[r²SCAN] Ti2ON2 (201) surface (C2/m): surface energy σ = 1.0 J m-2
[r²SCAN] CaMnHf2Se6 (C2/m): ΔH_f = -1.5 eV atom⁻¹
[r²SCAN] GaNbO3 (R-3): ΔH_f = -2.2 eV atom⁻¹
[r2SCAN+rVV10] BaGeO2(SO4) (P-1): theoretical density = 4.33 g/cm3, energy relative to competing phases = 76 meV atom⁻¹, E_coh = 5.17 eV atom⁻¹
[HSE06+D3] CrRuO5 (C2/c): ΔH_f = -1.2 eV atom⁻¹
[r2SCAN+DMFT at 600 K] K2Sr2RuNb3O12 (Cmmm), double counting: following, bands: r2scan, kelvin: 600: spectral weight on magnetic ions normalised to the total at the poorer edge of the DMFT energy gap, assigned 0 if there is no gap or a broad band sets it = 0.00 %
[r2SCAN+U+rVV10] Sr2CoO3Br (P21/m): maximum on-site magnetic moment = 2.77 μB, volume magnetization μ_0M = 0.00 T, FM stabilisation energy against the most favourable competing order = -210 meV per magnetic atom
[r2SCAN+rVV10] CuSO4·5H2O (P-1): mean atomic volume = 8 Å³ per atom; vs measured: volume 8.72 Å³/atom (diffraction)
[r2SCAN+U] Li2Co(PO4)F (Pnma): incompressibility = 96 GPa
[r²SCAN] GaMoO2 (P2_1/m): theoretical density = 6.99 g/cm3, energy relative to competing phases = 85 meV atom⁻¹, E_coh = 5.17 eV atom⁻¹, Fermi-level density of states = 0.10 per eV per atom
[r2SCAN+rVV10] Zn3HfS5 (Pm): ΔH_f = -1.2 eV atom⁻¹
[HSE] BiNiO3 (R3): ΔH_f = -1.0 eV atom⁻¹
[r2SCAN+rVV10] ordered LaSb0.8P0.2 (C2/m): ΔH_f = -1.6 eV atom⁻¹
[DD-r2SCANH with spin-orbit coupling] Ca5Zr3Ge6SiTeO28 (Pm): calculated band gap = 5.7 eV
[r2SCAN+rVV10] AuTaSe (Cc) (remark: the magnetic order is undecided): maximum on-site magnetic moment = 0.42 μB, volume magnetization μ_0M = 0.04 T, magnitude of the spin polarization at the Fermi level = 12 %, FM stabilisation energy against the most favourable competing order = 1 meV per magnetic atom
[HSE] Fe2BP (P2_1): calculated band gap = 0.0 eV
[r2SCAN+U] SrCoO2F (P2_1/m), no spin: theoretical density = 4.93 g/cm3
[r2SCAN+rVV10] Ba2Mn2ZnAs2Te2 (P-4m2): theoretical density = 5.81 g/cm3, energy relative to competing phases = 55 meV atom⁻¹, E_coh = 3.78 eV atom⁻¹
[GGA-PBEsol] Fe7Al8 (C222_1): calculated band gap = 0.0 eV
[r2SCAN+rVV10] CrIr2O7 (P2_1/c): mean atomic volume = 11 Å³ per atom
[r2SCAN+rVV10] Co3MnSe4 (P-4m2): ΔH_f = -0.4 eV atom⁻¹
[r2SCAN+U] Cu2ZnO3 (I-4m2): maximum on-site magnetic moment = 0.64 μB, volume magnetization μ_0M = 0.00 T, FM stabilisation energy against the most favourable competing order = -21 meV per magnetic atom
[r²SCAN] NaTaWN4 (Pnma): calculated minimum vertical gap between the valence and conduction bands = 1.77 eV
[r²SCAN] Ga5Ge2 (C2/m): ΔH_f = 0.0 eV atom⁻¹
[r²SCAN] RbCuMnSe2 (001) surface (I-4m2) (remark: may be polar): surface energy σ = 0.8 J m-2
[r²SCAN] Sr3Tm2Si5 (P2_1/m): energy relative to competing phases = 77 meV atom⁻¹, Fermi-level density of states = 0.46 per eV per atom
[r²SCAN] PtZnSi (F-43m): net magnetization = 0.0 Bohr magnetons per atom
[r²SCAN] Nb2Mn3Si (P63/mmc), (10-12) surface: WF = 3.8 eV
[r²SCAN] Li4Ba2Fe2Al2As5P (Pmm2): FM stabilisation energy against the most favourable competing order = -352.6 meV per magnetic atom
[GGA-PBEsol] La2Ru3Ge (R-3m): incompressibility = 145 GPa
[r²SCAN] CoScO3 perovskite: net magnetization = 0.0 Bohr magnetons per atom
[r2SCAN+rVV10] InNbF8 (P2_1): mean atomic volume = 16 Å³ per atom